MnRuBr6 [C2/m], ε_biax = -2.4% in the (010) plane by DFT (LDA) => average DOS within approximately ±0.2 eV of the Fermi level 0.855 states/eV per atom, spin polarisation in the vicinity of the Fermi level -7.48 %, largest atomic spin magnetic moment 4.019 μ_B
AgCu3 [P4/nmm] by PET-MAD-S 1.6 (machine-learned potential) => volume per atom 12.9 A^3/atom
La2PbI2 [R-3m], +1% biaxial strain in the (001) plane by evGW0@r²SCAN => theoretical lowest direct band-gap energy E_dir 1.121 eV, median photon energy of the optical transitions 2.886 eV
Mn3Ge [P63/mmc] by hybrid DFT (HSE06) => magnetization M 2.47 μB/atom; vs observed: Mn3Ge (D0_22, I4/mmm): saturation moment per atom = 0.23 μB (298 K, composition Mn3.4Ge)
CdHg4Se3STe [C2221], ε_biax = -2% in the (010) plane by PET-MAD-S 1.6 (machine-learned potential) => E_strained − E_unstrained 2.746 meV atom⁻¹, average in-plane stress (σxx + σyy)/2 (tensile > 0) -0.733 GPa
C24H28N2O4 [C2/c] by r²SCAN+D3(BJ) => volume per atom 9.0 A^3/atom; vs observed: volume = 9.47 Å³/atom (173 K, diffraction)
Co4Pt5Cu [P4/mmm], ε_biax = +3% in the (001) plane by MACE-MPA-0 (machine-learned potential) => E_strained − E_unstrained 18.62 meV atom⁻¹, average in-plane stress (σxx + σyy)/2 (tensile > 0) 6.867 GPa
ScICl [P1], P1 atomic arrangement by rev-vdW-DF2 => formation energy per atom -1.75 eV/atom
MgTi2C [R-3m] by SCAN => average DOS within approximately ±0.2 eV of the Fermi level 0.525 states/eV per atom, average vF 2.898 10⁵ m/s
Ag3BiGa2Se6 [I-4] by DFT (r2SCAN) => formation energy per atom -0.41 eV/atom
B8P6SbAs [Amm2], -3.6% uniaxial strain along [001] by DFT-PBEsol => hole conductivity effective mass (directional harmonic mean) 0.418 m_e, E_strained − E_unstrained 14.08 meV atom⁻¹, stress along the uniaxial loading direction (positive for tension) -9.773 GPa
Ag2In2S3Te [C2] by SG4 => Debye characteristic temperature from elastic data 184.0 K
Ba2ZnPBi [Cmc21] by hybrid DFT (HSE06) => theoretical electronic band gap 0.00 eV
Cd4SnSiO8 [P2/m], at a pressure of 1.5 GPa by LAK => volume per atom 12.1 A^3/atom
ε-molybdenum(VI) oxide, +3% [100] uniaxial strain, lateral dimensions fixed by rev-vdW-DF2 => E_strained − E_unstrained 4.233 meV atom⁻¹, stress along the uniaxial loading direction (positive for tension) 3.599 GPa
Y2SeO6 [I-42m] by DFT-PBEsol => theoretical lowest direct band-gap energy E_dir 3.924 eV